First-principles data

compound; symmetry; system; method; remark; result; lab value
orthorhombic SiP; Cmc21; on the r2SCAN+rVV10 structure; G0W0@PBE; -; calculated band gap 1.94 eV; band gap 1.71 eV
hexagonal chromium monohydride; -; -; r2SCAN+D4; in its own antiferromagnetic order; net magnetic moment 0.00 μB/atom; -